Calculated properties

Within r2SCAN, rhombohedral Mg$_4$Cd$_3$O$_7$ in R$\bar{3}$m, rhombohedral (lattice fixed to that of Mg$_4$Zn$_3$O$_7$) is found to have a calculated band gap of 1.69 eV.

trigonal In$_2$GaP$_3$ in P3m1, trigonal was studied in HSE06, where its calculated band gap equals 1.46 eV.

monoclinic CsLuS$_2$O$_8$ in C2/m, monoclinic was studied in PBE+D3(BJ), where its calculated band gap equals 5.55 eV.

Within LAK, monoclinic SiP in C2/m, monoclinic is found to have a calculated band gap of 1.41 eV. Measurements on SiP (Cmc21) find a band gap of 1.71 eV.

Within r²SCAN+rVV10, monoclinic SnSSe in Cm, monoclinic (uniaxial strain ∥ [010]: -1%) is found to have a calculated band gap of 0.85 eV. In the lab, SnSSe (alloy, P-3m1) shows a band gap of 1.59 eV (nanostructure, diffuse reflectance).

hexagonal Co$_5$Cu in P$\bar{6}$m2, hexagonal (-1.5% biaxial strain parallel to (0001)) was studied in PBE, where its calculated band gap equals 0.00 eV.

Within LDA (VWN), tetragonal AsF$_5$ in I4/m, tetragonal (+1% biaxial strain parallel to (001)) is found to have a calculated band gap of 3.33 eV.

Within HSE06@PBE, GeSiO4 in Cmmm (at 6 GPa) is found to have a calculated band gap of 5.49 eV.

A sheet of AgBr (on the lattice of AgI) was studied in r²SCAN+D3(BJ), where its calculated band gap equals 2.33 eV.

Within GLLB-SC, HfTi3O8 in P2 (+3% biaxial strain in the (001) plane) is found to have a calculated band gap of 4.81 eV.

Within PBE, rhombohedral VFeO$_3$ in R3, rhombohedral is found to have a calculated band gap of 0.00 eV.

orthorhombic RuCoCuAl$_3$ in Amm2, orthorhombic was studied in PBE, where its calculated band gap equals 0.00 eV.

Within r2SCAN, K3Sb2Cl9 in P321 is found to have a calculated band gap of 2.63 eV.

monoclinic WMo$_3$S$_3$Te$_5$ in Pm, monoclinic (pressure: 4 GPa) was studied in rev-vdW-DF2, where its calculated band gap equals 0.48 eV.

Within r2SCAN, rutile HfO$_2$ is found to have a calculated band gap of 4.56 eV. In experiments on HfO2 (phase not stated), the band gap is 5.6 eV.

Within HSE06, hexagonal TiO$_2$ in P6$_2$22, hexagonal is found to have a calculated band gap of 5.05 eV. Measurements on TiO2 (anatase, I41/amd) find a band gap of 3.2 eV.

Within HSE06@PBE, monoclinic GeSn$_2$N$_4$ in Pm, monoclinic is found to have a calculated band gap of 1.66 eV.

Within PBE0@PBE, MgZn2O3 in Cmc21 (Cmc21 order with 56% unlike pairs) is found to have a calculated band gap of 3.98 eV. Measurements on MgZn2O3 (alloy, P63mc) find a band gap of 3.99 eV (film, optical transmission).

Within SCAN, tetragonal CsAg$_2$In$_2$As$_3$ in P$\bar{4}$m2, tetragonal (-0.75% biaxial strain parallel to (001)) is found to have a calculated band gap of 0.00 eV.

orthorhombic Th$_2$CeO$_6$ in Immm, orthorhombic (uniaxial strain ∥ [001]: -1.6%) was studied in r²SCANh, where its calculated band gap equals 3.10 eV.

alpha-Si$_3$N$_4$ was studied in HSE06@PBE, where its calculated band gap equals 6.10 eV. As measured, it has an optical gap of 5.6 eV (powder, diffuse reflectance edge).

Within MS2, hexagonal ZrC in P6$_3$mc, hexagonal is found to have a calculated band gap of 0.00 eV.

Within HSE06@PBE, cuprite-type Ag$_2$O is found to have a calculated band gap of 1.21 eV. In experiments on Ag2O (Pn-3m), the band gap is 1.2 eV (300 K).

Within PBE, monoclinic ZnSnO$_3$ in P2/c, monoclinic (-2% biaxial strain parallel to (001)) is found to have a calculated band gap of 0.00 eV. In the lab, ZnSnO3 (phase not stated) shows a band gap of 3.5 eV (1e+20 carriers per cm³).

Within r2SCAN, trigonal Ge$_2$ScGaS$_5$ in P3m1, trigonal (pressure: 8 GPa) is found to have a calculated band gap of 0.00 eV.

Within PBEsol, CaAgAs in P63/mmc (+3% uniaxial strain along [11-20], other dimensions held) is found to have a calculated band gap of 0.00 eV.

Within PBEsol, orthorhombic Tl$_2$Ga$_2$SeTe$_3$ in Fmm2, orthorhombic (uniaxial strain ∥ [100]: +0.75%) (remark: doubtful: the k-points may have missed a band edge, or a crossing of bands) is found to have a calculated band gap of 0.20 eV.

Within B3LYP, monoclinic HfSSe in P2/m, monoclinic (+3% biaxial strain parallel to (100)) is found to have a calculated band gap of 1.81 eV.

trigonal CdZnSSe in P3m1, trigonal was studied in r2SCAN, where its calculated band gap equals 1.18 eV. In the lab, Cd0.5Zn0.5S0.5Se0.5 (wurtzite, P63mc) shows a band gap of 2.45 eV (film, 300 K, optical transmission).

orthorhombic Al$_4$PSb$_2$As in Pmm2, orthorhombic (pressure: 2 GPa) was studied in B3LYP, where its calculated band gap equals 1.93 eV.

Within HSE06, YScInN3 in P3m1 (-3% uniaxial strain along [0001]) is found to have a calculated band gap of 2.25 eV.

bulk Janus 3R-MoSSe (pressure: 4 GPa) was studied in GFN1-xTB (tight binding), where its calculated band gap equals 1.12 eV. As measured, MoSSe (P3m1) has a band gap of 1.96 eV (film, 1 layer, 13 K, scanning tunnelling spectroscopy).